First-principles data

Compound, Symmetry, System, Method, Remark, Result, experimental value
Ba₂Lu₂O₅, Ima2, "neutral Li at an interstitial site, 36-atom cell", r2SCAN+D3(BJ), -, total spin magnetic moment of the cell 1 Bohr magnetons; largest atomic spin magnetic moment 0.024 Bohr magnetons, -
Ag₃Co₃Cu(112̄0) slab, R3m, 6.7 Å film, LDA, doubtful: it includes the strain energy of another functional's geometry, surface energy γ 1.88 J m-2, -
Ag₂BaSe₂SiTe₂, C2, "neutral Ba vacancy defect, 32-atom cell", HSE06, -, calculated widest DOS gap near the Fermi level EF 1.254 eV; calculated HOMO-LUMO energy gap ΔEHL 0.000 eV, -
PtRh₄, I4/m, -, r2SCAN, -, D(E) averaged from about 0.4 eV below to about 0.4 eV above EF 1.425 states/eV per atom, -
CoNi₂Si₅V, Imm2, -, vdW-DF3-opt1, "doubtful: the average over energy may be far from the value at the Fermi level itself, and can even change the other way", D(E) averaged from about 0.2 eV below to about 0.2 eV above EF 0.367 states/eV per atom, -
Fe2CoAl4, I4/mmm, -, optPBE-vdW, "doubtful: the average over energy may be far from the value at the Fermi level itself, and can even change the other way", D(E) averaged from about 0.4 eV below to about 0.4 eV above EF 0.731 states/eV per atom, -
L21 Co₂FeGa, -, -, PBEsol, -, lattice parameter a 5.636 angstrom, a = 5.737 Å
ZrRh2Cu, P4/mmm, "neutral Rh vacancy, 32-atom cell", PBEsol, doubtful, D(E) averaged from about 0.4 eV below to about 0.4 eV above EF 0.732 states/eV per atom, -
A15 AuTa₃, -, -, r2SCAN, "doubtful: the average over energy may be far from the value at the Fermi level itself, and can even change the other way", D(E) averaged from about 0.4 eV below to about 0.4 eV above EF 1.070 states/eV per atom, -
MgPb₂Se₅Sn₂, Cm, -, HSE06, -, average distance from Pb to its 6 nearest neighbors 3.075 angstrom; average distance from Sn to its 6 nearest neighbors 3.035 angstrom, -
rhombohedral BaBiO₃, -, "Mo at the Bi position (site 2 of 2), 1 in 6", r2SCAN, -, lattice parameter a 6.198 angstrom; c 14.88 angstrom; mean dopant–neighbour distance over the 6 closest atoms 1.928 angstrom; ΔV_atom/V_atom -0.488 %, -
Cl₆LiRb₂Ti, P3̄m1, -, PBEsol, -, largest atomic spin magnetic moment 0.823 Bohr magnetons, -
zircon-type O₄SiZr, -, "Cr at the Zr position, 1 in 6", DD-r2SCANH, doubtful, calculated widest DOS gap near the Fermi level EF 2.108 eV, "undoped O4SiZr (body-centred tetragonal, I41/amd): band gap 6.5 eV (approximate)"
Pt5SnP, P4/mmm, "Ni substituting for Pt (11-fold site), 1 in 20", r2SCAN, -, ΔE_sub 0.02 eV, -
FeCo5Zn2, I4/mmm, -, LDA, -, magnetic moment 1.20 μB/atom, -
Li3Tl, Fm-3m, "neutral O interstitial, 32-atom cell", PBEsol, -, D(E) averaged from about 0.4 eV below to about 0.4 eV above EF 0.357 states/eV per atom, -